compound & space group & case & theory & remark & net magnetic moment [μB per atom] & experiment \\
\hline
trigonal Rh5Co & #164 & biaxially strained by +1% in the (0001) plane & GGA-PBEsol & - & 0.3 & - \\
trigonal Mo2Re2S3Te5 & #156 & at 1.5 GPa & rVV10 & - & 0.0 & - \\
MnRhCoGe & F-43m & -2% uniaxial strain along [111] & AM05 & - & 1.2 & MnRhCoGe (LiMgPdSn-type (Y-type) cubic Heusler, F-43m): saturation moment per atom = 1.225 μB (5 K, vibrating sample magnetometry up to 50 kOe) \\
monoclinic Sc4Mn2Fe2Si3Ge & #6 & +3% biaxial strain in (010), no Poisson relaxation & HSE12 & - & 1.1 & - \\
NiNa2Mn2O6 & R3 & on the lattice of NiAg2Mn2O6 & GGA-PBEsol & - & 0.2 & - \\
rhombohedral Mg2Sc3MnS8 & #166 & at 3 GPa & r2SCAN meta-GGA & - & 0.3 & - \\
orthorhombic FePdNi & #38 & - & r2SCAN meta-GGA & - & 1.4 & - \\
tetragonal Mo2NiCo & #123 & fixed Mo2RhCo cell & r2SCAN+rVV10 & - & 0.2 & - \\
monoclinic Co2AgNi5 & #3 & - & WC & - & 0.8 & - \\
monoclinic FeCo4Mn8 & #12 & at 8 GPa & HISS & - & 2.5 & - \\
tetragonal UAu2Si2 & #129 & - & HISS & not the ground state & 0.5 & - \\
orthorhombic MnPd3Ag4 & #71 & FM spin arrangement & GGA-PBEsol & - & 0.6 & - \\
L12 TiCo3 & Pm-3m & -1.5% uniaxial strain along [111] & TASK & doubtful & 0.7 & - \\
tetragonal LaCoPtSi2 & #129 & fixed LaIrPtSi2 cell & r2SCAN meta-GGA & - & 0.1 & - \\
V4MnIr5 & P4/mmm & - & optB88-vdW & doubtful: the result may owe much to the strain of another method's geometry & 0.4 & - \\
trigonal Fe5Si & #164 & biaxially strained by +1% in the (0001) plane & GGA-PBEsol & - & 1.6 & - \\
monoclinic MnN2Se2 & #12 & parallel spins & rev-vdW-DF2 & - & 0.5 & - \\
orthorhombic Cu5Fe & #65 & - & HSE12s & - & 0.6 & - \\
tetragonal Sr2NiO2Br2 & #139 & AFM, alternating (001) planes & r2SCAN+D3(BJ) & - & 0.0 & - \\
tetragonal Fe3Pt2Pd & #123 & ++− spin pattern & GGA-PBEsol & - & 0.5 & - \\
rhombohedral TlCrF6 & #148 & - & SOGGA11-X & - & 0.4 & - \\
rhombohedral MnCoF6 & #148 & - & r2SCAN meta-GGA & - & 0.0 & - \\
tetragonal CoRh4 & #87 & - & optB88-vdW & - & 0.4 & - \\
tetragonal V6IrCo & #139 & - & GGA-PBEsol & - & 0.1 & - \\